First-principles data

HfPd6In in P4/mmm, neutral vacant indium site, 32 atoms per supercell, pure elements as reference by PBEsol -> defect formation enthalpy ΔHf 3.72 eV
RbCrSe2 in R3m, neutral Cu interstitial, 28-atom cell, from the pure elements by PBEsol -> defect formation enthalpy ΔHf 1.51 eV
Sc3Mo4 in I4/mmm by MACE-MPA-0 (machine-learned potential) -> enthalpy of formation 0.00 eV atom⁻¹
HfPt2S3Se3 in Cm, sheet, 1 layer by r²SCAN+D3(BJ) -> calculated direct band gap 1.308 eV
Zr2Ge, (100) film, about 10 Å thick, with Hf for the outermost Zr by HISS -> calculated VBM–CBM gap 0.00 eV
BaSn2O3 in C2/c, oxygen-site hydrogen (site 2 of 2), site fraction 1/18 by r²SCAN (remark: doubtful: a label or description may not fit the structure that was computed) -> mean distance between the dopant and its 2 nearest neighbours 2.264 Å
C15 RbBi2, rubidium-site potassium, with 25% potassium by WC (remark: doubtful: the k-mesh, or the interpolation on it, may be too coarse) -> average DOS within approximately ±0.4 eV of the Fermi level 0.542 states/eV per atom
V6WO12 in R-3 by PBEsol -> net magnetic moment μ 0.63 μ_B/atom
SrIr2As2 in I4/mmm by TM -> average DOS within approximately ±0.2 eV of the Fermi level 0.418 states/eV per atom
WMo2VS8 in P3m1, neutral vacant sulfur site (site 6 of 8), cell size N_atoms = 36 by rVV10 -> average outward displacement of the defect's nearest neighbors -0.008 Å, maximum displacement of a host atom from its unrelaxed position 0.088 Å
tetragonal zirconia by PBEsol0 -> calculated maximum bandgap in the neighbourhood of the Fermi energy 6.419 eV, calculated energy separation between the highest filled and lowest empty states 6.419 eV; vs experiment: band gap 5.8 eV (tetragonal)
tantalum disulfide in P4_2/mnm by HSE06 -> average volume per atom 20.0 Å³ per atom; vs experiment: TaS2 (Fmm2): volume 35.06 Å³/atom (diffraction)